First-principles data

## ZnMgO2 (P-4m2, #115)
SevenNet-l3i5 (machine-learned potential) results
volume: 12.3 Å³/atom

## Ag4BN2Cl (P4/mmm)
HSE06@PBE results
theoretical band gap: 1.10 eV

## ScYB2O6 (R-3, #148)
DFT (LDA) results
theoretical band gap: 4.58 eV

## dihafnium nitride (P42/mnm, #136), +2.25% biaxial strain in the (001) plane, other dimensions held
DFT-PBEsol results
mean distance to the nearest neighbour: 2.238 Å
shortest distance from Hf to its first shell of neighbours: 2.238 Å
longest distance from Hf to its first shell of neighbours: 2.269 Å

## SnAl9V3 (P63/mmc, #194)
DFT-PBE results
formation energy: -0.04 eV/atom

## cubic STO (Pm-3m, #221), +0.75% biaxial strain in the (111) plane
rigid-ion Morse (force field) results
energy relative to the unstrained cell: 1.575 meV/atom
mean in-plane stress, positive in tension: 2.751 GPa

## Hf2LaNaO6 (I-42m, #121)
PET-OMat-S (machine-learned potential) results
remark: without LO-TO splitting
highest zone-center phonon: 805 cm-1

## ErSi2 (P6/mmm), +1% uniaxial strain along [0001]
MACE-MPA-0 (machine-learned potential) results
volume: 18.9 Å³/atom

## Cu2LiNaSe2 (P4mm, #99)
PET-OMat-S (machine-learned potential) results
elastic constant C44: 18.03 GPa
Poisson's ratio (Hill average): 0.273
longitudinal speed of sound in a polycrystal: 3.295 km/s
transverse speed of sound in a polycrystal: 1.842 km/s
elastic Debye temperature: 232.9 K

## AlBNSb (P3m1, #156)
rev-vdW-DF2 results
theoretical band gap: 0.00 eV

## bismuth (Pmma, #51), started as Pmma
DFT-PBEsol results
mean Fermi velocity: 15.12 10⁵ m/s

## NbZr2TiSi4 (Pmmm, #47), -1.2% biaxial strain in the (001) plane
DFT-PBE results
density of states within about 0.2 eV of the Fermi level: 0.475 states/eV per atom

## WMoN2 (Pmm2)
MACE-MPA-0 (machine-learned potential) results
shear modulus (Hill average): 210.1 GPa
Young's modulus (Hill average): 543.6 GPa
Poisson's ratio (Hill average): 0.294
longitudinal speed of sound in a polycrystal: 7.451 km/s
transverse speed of sound in a polycrystal: 4.027 km/s
elastic Debye temperature: 624.0 K

## berlinite (AlPO4) (P3221)
DFT-PBE results
remark: doubtful
hole mass (harmonic mean over directions): 3.804 m_e

## Mo2S3Se, atomically thin sheet
DFT-PBEsol results
lattice constant a: 3.172 Å
lattice constant b: 5.489 Å
mean distance to the nearest neighbour: 2.409 Å
height between the outermost atoms: 3.272 Å

## carbon (Fd-3m, #227)
DFT-PBEsol results
remark: without LO-TO splitting
highest zone-center phonon: 1307 cm-1
measured: highest zone-centre phonon 1332 cm⁻¹ (diamond, single crystal, Raman)

## Hf5CrN6 (P4/mmm)
MACE-MPA-0 (machine-learned potential) results
shear modulus (Hill average): 112.1 GPa
Young's modulus (Hill average): 295.2 GPa
elastic constant C11: 419.7 GPa
elastic constant C12: 210.4 GPa
elastic constant C13: 166.9 GPa
elastic constant C33: 498.8 GPa

## PtBi2 (P31m)
DFT-PBEsol results
lattice constant a: 6.568 Å
lattice constant c: 6.155 Å
density: 13.28 g/cm³
mean distance to the nearest neighbour: 2.787 Å
measured: a = 6.571, c = 6.171 Å (trigonal layered, noncentrosymmetric P31m, single crystal, single-crystal X-ray diffraction); PtBi2 (pyrite, Pa-3): density 13.526 g/cm³ (298 K)

## spinel Mn ferrite
DFT (LDA) results
density of states within about 0.4 eV of the Fermi level: 0.602 states/eV per atom
spin polarisation near the Fermi level: -20.81 %
largest spin moment on one atom: 3.687 μB
measured: ordered moment 4.6 μB (spinel, powder, for Mn, 4.2 K, mean over tetrahedral A site, about 81% Mn, rest Fe, neutron diffraction)

## Ag2SrSnS4 (C2/m)
DFT (LDA) results
volume: 20.1 Å³/atom

## D03 GaFe3, spins ferromagnetic
revPBE results
density of states within about 0.4 eV of the Fermi level: 0.941 states/eV per atom
spin polarisation near the Fermi level: -45.51 %
largest spin moment on one atom: 2.450 μB
measured: GaFe3 (Fm-3m): ordered moment 2.18 μB (for Fe, 298 K, site D)

## Ti3SSe5 (P3m1, #156)
PBE+D3(BJ) results
density of states within about 0.2 eV of the Fermi level: 0.303 states/eV per atom

## Sn3GeO8 (C2/m, #12)
PBE0@PBE results
theoretical smallest direct gap: 3.026 eV

## PZT 50/50 (P4mm, #99)
DFT-r2SCAN results
hole mass (harmonic mean over directions): 0.554 m_e

## TiLa2O5 (Pnma, #62), +2% biaxial strain in the (001) plane, other dimensions held
DFT-r2SCAN results
electron effective mass: 2.40 m_e

## In2B3N3As2 (R3m, #160), at 6 GPa
r2SCAN+rVV10 results
volume: 12.1 Å³/atom

## SrCaCd4Bi4 (P2/m)
DFT-PBEsol results
lattice constant a: 7.718 Å
lattice constant b: 4.806 Å
lattice constant c: 8.276 Å
density: 7.646 g/cm³
mean distance to the nearest neighbour: 3.018 Å
β of the conventional cell: 90.19 °

## Al6PAs2Sb3 (P3m1, #156)
DFT-PBEsol results
volume: 25.6 Å³/atom

## bismuth(III) telluride, atomically thin sheet, +1% biaxial strain in its plane
PBE+D3 results
theoretical smallest direct gap: 1.217 eV

## tetragonal tungsten(VI) oxide (P4/nmm, #129)
r2SCAN+rVV10 results
bulk modulus: 186 GPa
measured: WO3 (P21/c): bulk modulus 27 GPa

## In2Sc2YN5 (Amm2, #38)
DFT-PBE results
remark: doubtful: it includes the strain energy of another functional's geometry
energy relative to the I4mm order: -1.379 meV/atom

## Nb5MoN6 (P-6m2), +0.8% biaxial strain in the (0001) plane
DFT-PBEsol results
lattice constant a: 2.949 Å
lattice constant c: 16.99 Å
density: 8.367 g/cm³
mean distance to the nearest neighbour: 2.209 Å
shortest distance from N to its first shell of neighbours: 2.184 Å
longest distance from N to its first shell of neighbours: 2.225 Å